Calculated properties

Calculations on VFe3Co4 [Im-3m] with r²SCAN yield a G-modulus of 119 GPa and a Young's modulus of 298 GPa.

With r2SCANh, we obtain for CaSeO3 [P21/c] a theoretical band-gap energy of 5.67 eV.

With r²SCAN, we obtain for interstitial He in Hf3Ta3N8 [P-6] a binding energy E_b of one inserted He atom of 0.56 eV, a ΔV_rel(He_i) of -1.1 Å^3 and a net cell magnetic moment change ΔM for one added He atom of 0.00 μB.

With r²SCAN, we obtain for orthorhombic TaHfN3 [#62] a bulk modulus of 293 GPa.

Calculations on orthorhombic Mg2TeSe [#59] with r2SCAN+rVV10 yield a density of 4.59 g/cm³, a decomposition energy ΔE_d (compound minus competing phases) of 46 meV atom⁻¹ and a cohesive energy (E_coh) of 3.41 eV/atom.

With r²SCAN, we obtain for a (10-11)-oriented hexagonal Co4YB surface [#191] a surface energy γ of 2.18 J m⁻².

Calculations on a (011)-oriented orthorhombic NiCu8Ca7O16 surface [#25] with r²SCAN (remark: may be polar) yield a surface energy γ of 1.09 J m⁻².

With r2SCAN+rVV10, we obtain for trigonal Y6Cs3Sb2AsTe6 [#162] an average volume per atom of 34.8 Å^3/atom.

Calculations on a (100)-oriented orthorhombic AlRu6Ti3Si2 surface [#71] with r²SCAN yield an E_vac − E_F of 4.65 eV.

Calculations on monoclinic Na3GeTeSe2 [#14] with r2SCAN+rVV10 yield a density of 3.81 g/cm³ and a cohesive energy (E_coh) of 3.13 eV/atom.

Calculations on a (103)-oriented low-temperature Ir2LaSi2 surface with GGA-PBEsol yield an E_vac − E_F of 3.94 eV.

Calculations on cubic Th2La2Ge3 [#199] with r²SCAN yield a magnetic moment per atom of 0.00 μB per atom.

With r²SCAN, we obtain for trigonal CrGaMn2S4 [#164] a G-modulus of 25 GPa and a Young's modulus of 64 GPa.

With HSE, we obtain for tetragonal Li8Cs2Se3S2 [#139] a formation energy from the elements of -1.34 eV/atom.

With r²SCAN, we obtain for C15 ZrFe2 [Fd-3m] an average volume per atom of 14.9 Å^3/atom. Measurements on it find a volume of 14.83 Å³/atom (diffraction).

Calculations on a (110)-oriented langbeinite-type Mo3Mg2Cs2O12 surface with r²SCAN (remark: perhaps lowered by a distortion) yield a surface energy γ of 0.48 J m⁻².

Calculations on monoclinic LiReO4 (lithium rhenate(VII)) [#12] with r²SCAN yield a surface energy weighted by Wulff facet area fractions of 0.12 J m⁻², a Wulff area ratio A_{hkl}/A_total for the dominant form of 67 %, a flatness of the Wulff polyhedron of 1.07, an elongation of the Wulff polyhedron of 1.69, a sphericity (Wulff construction) of 0.84 and a formation energy E_f of 5 nm NPs of -1.971 eV/atom.

Calculations on rhombohedral ScSb2Te2 [#166] with r2SCAN+rVV10 yield a formation energy from the elements of -0.69 eV/atom.

With r2SCAN, against HSE06's band edges, we obtain for Cu_i in triclinic ZrHf7O16 [#1] an E_C − E_D of 1.39 eV, a depth of the deepest CTL from the closest band edge of 2.01 eV and an energy of the defect's acceptor level (E_VBM = 0) of 4.52 eV.

Calculations on triclinic Cu2(HCO3)(NO3)3 [#2] with r2SCAN+U+rVV10 yield a theoretical band-gap energy of 1.89 eV.

With r²SCAN, we obtain for Ba4MnIr4Cu [P2/m] a magnetic moment per atom of 0.00 μB per atom.

With r²SCAN, we obtain for orthorhombic IrBaAs2 [#63] a magnetic moment per atom of 0.00 μB per atom.

With r2SCAN+rVV10, we obtain for the (01-18) surface of LaPaC2 [R-3m] a surface energy γ of 1.41 J m⁻².

Calculations on a (112)-oriented CuAu-ordered AlGaAs2 surface with r²SCAN yield a surface energy γ of 0.79 J m⁻².